Simulation summary

crystal & space group & case & method & remark & result & experiment \\
\hline
ordered Ta$_{0.5}$Nb$_{0.5}$P & Pmm2 & - & DFT-PBE & doubtful: the average over energy may be far from the value at the Fermi level itself, and can even change the other way & DOS near E$_{F}$ (about ±0.4 eV) 0.239 states/eV per atom & - \\
1T-HfSe$_{2}$ & - & 2D sheet, 3 layers thick & PBE0@PBE & - & calculated band-gap energy 1.82 eV & HfSe2 (P-3m1): band gap 1.13 eV (n-type) \\
Heusler Ni2MnSb & Fm-3m & Li substituting for Ni, 25% Li & DFT-PBE & - & cell parameter a 6.123 Å; average distance from the dopant site to its 8 nearest neighbors 2.677 Å; relative change in mean atomic volume 2.831 % & - \\
InGaAlP$_{3}$ (indium gallium aluminum phosphide) & C222$_{1}$ & (110) surface, thickness t = 10.6 Å & DFT-PBEsol & - & electron affinity (EA) 4.37 eV & - \\
epsilon-FeSi-type NiSi & - & - & DFT (r2SCAN) & - & DOS near E$_{F}$ (about ±0.4 eV) 0.330 states/eV per atom & - \\
AlSb (aluminum antimonide) & - & (110) surface, thickness t = 8.7 Å & TPSS & - & calculated band-gap energy 0.74 eV & bulk AlSb (zincblende, F-43m): band gap 1.6 eV (0 K) \\
YSc$_{2}$AlN$_{4}$ (yttrium scandium aluminum nitride) & R3m & neutral N vacancy (VN) (next to 3 Sc and 3 Y), 32-atom simulation cell & DFT-PBEsol & - & mean outward relaxation of the nearest neighbours around the defect 0.052 Å; largest host-atom relaxation distance 0.064 Å & - \\
Ta4WC5 & Immm & - & DFT-PBEsol & - & formation energy from the elements -0.50 eV atom⁻¹ & - \\
rock-salt PbTe & Fm$\bar{3}$m & (110) surface, thickness t = 4.6 Å & vdW-DF2 & - & electron affinity (EA) 3.70 eV & PbTe (Fm-3m): electron affinity 4.6 eV (photoemission) \\
anatase-type O$_{2}$Sn & - & - & LAK & doubtful: it includes the strain energy of another functional's geometry & formation energy from the elements -1.95 eV atom⁻¹ & O2Sn (P42/mnm): formation enthalpy -577.6 kJ/mol (298 K) \\
CoNiSi$_{4}$ (cobalt nickel silicide) & P4/mmm & (101) surface, thickness t = 6.2 Å & PW91 & - & WF 4.91 eV & - \\
Au-Cu-Sn compound Au$_{2}$CuSn & P4mm & (110) surface, thickness t = 10.1 Å & DFT-PBE & - & WF 4.53 eV & - \\